Calculated properties

Q: What does DFT-PBE give for the delta′-niobium mononitride(10-10) surface (5.2 Å film)?
A: The work function is 3.55 eV.
Experiment gives NbN (phase not stated) a work function of 3.92 eV.

Q: What does PET-OMAD-S (machine-learned potential) give for the titanium mononitride(110) surface (10.4 Å film)?
A: The surface energy is 3.04 J/m².

Task: estimate the rev-vdW-DF2 result for a Bi dopant on a W site in WMoSe3Te (space group P3m1) (1 in 4).
Answer: lattice constant a 3.409 Å, lattice constant c 13.47 Å, mean distance from the doped site to its 6 nearest neighbours 2.921 Å and change in volume per atom 4.326 %

Task: estimate the DFT-PBEsol result for TiAu2 (space group I4/mmm).
Answer: volume 16.4 Å³ per atom
In the lab, it shows a volume of 16.74 Å³/atom (diffraction).

Q: What does PET-OMAD-S (machine-learned potential) give for Pb7S6Se (space group C2/m)?
A: The energy of formation is -0.55 eV per atom.

Q: What does PET-OMat-S (machine-learned potential) give for a neutral Cu vacancy in chalcopyrite copper gallium disulfide (32-atom cell, from the pure elements)?
A: The defect formation energy is 0.44 eV.

Task: estimate the r2SCAN+D3(BJ) result for the (11-20) surface of wurtzite MgSe (space group P63mc) (10.5 Å film).
Answer: ionization potential 6.52 eV

Task: estimate the r2SCAN+rVV10 result for the SrScSi4(100) surface (space group I-4m2) (8.4 Å film) (remark: doubtful).
Answer: density of states within about 0.2 eV of the Fermi level 0.363 states/eV per atom